First-principles data

BLYP run on GaHf₂Zn₃ (Pmm2) finished: DOS near E_F (about ±0.2 eV) = 0.492 states/eV per atom
r2SCAN run on cubic BaF₂, started as fluorite finished: calculated lowest direct bandgap = 7.521 eV; vs lab value: smallest direct gap 11.0 eV (far-UV reflectance)
r2SCAN run on Ga3Al2P4Sb (R3m) finished: lowest zone-center optical phonon frequency (negative if imaginary) = 44.69 cm⁻¹, isotropic average of the lattice thermal conductivity tensor at 300 K = 23.98 W/(m·K), lattice contribution to the thermal conductivity normal to the c axis at 300 K = 30.68 W/(m·K), directionally averaged lattice thermal conductivity at 300 K without isotope scattering = 24.50 W/(m·K)
PET-OMat-S+D3(BJ) (machine-learned potential) run on AlCoMnTa (F-43m) finished: longitudinal wave speed c_L in a polycrystal = 6.194 km s⁻¹, polycrystalline transverse sound velocity = 3.598 km s⁻¹, Debye temperature from elastic constants = 509.4 K